Mn12Ge5 [I4/m], (110) surface / DFT (r2SCAN) / work function 4.10 eV
lanthanum oxytelluride [P-3m1], (01-11)-oriented surface / DFT (r2SCAN) / ionization energy 4.06 eV
Na3P [P63/mmc] / AMSET without the carriers' screening of phonons (r2SCAN's bands fitted to HSE06's, with spin-orbit coupling) / mobility of electrons at 600 K by AMSET 83 cm²/(V s) / peak power factor with electrons at 600 K by AMSET 3.0 μW/(cm K²) / Seebeck coefficient with 10¹⁹ electrons per cm³ at 600 K by AMSET -164 μV/K / peak figure of merit with electrons at 600 K for an assumed lattice 0.16 / mobility of electrons at 600 K by AMSET along the second-best axis 78 cm²/(V s) / rate at which polar phonons scatter electrons in the pure crystal at 600 K 121.0 per ps
TlCu2TaS4 [Ama2] / DFT (r2SCAN) / volume 23.5 Å³/atom; vs observed: volume = 23.07 Å³/atom (diffraction)
Zn2SnSiN4 [Pmn2_1] / DFT (r2SCAN) / lattice thermal conductivity in its best direction at 300 K by the Boltzmann equation in r2SCAN 41.16 W/(m K)
Ga2GeO5 [Pnnm], (110)-oriented surface / DFT (r2SCAN) / surface energy 0.64 J/m2
GeNb5Se8 [C2/m] / DFT (r2SCAN) / bulk modulus 71 GPa
Sc2Mo [P4/nmm], wavelength: 633, thickness: 10 / PBEsol, for the best-conducting or the mean polarisation / energy of the lowest plasmon for the best-conducting or the mean polarisation 11.40 eV
TiCoNi2 [Amm2] / r2SCAN, at 300 K with vibrations / volume at 300 K with vibrations by r2SCAN 11.57 Å³ per atom
cesium dithionate [P6_3mc] / hybrid DFT (HSE06) / calculated band gap 6.95 eV
PtSnO4 [Cmmm] / hybrid DFT (HSE06) / calculated band gap 1.49 eV
ScIrGe [P-62m] / DFT (r2SCAN) / net magnetic moment 0.00 μB/atom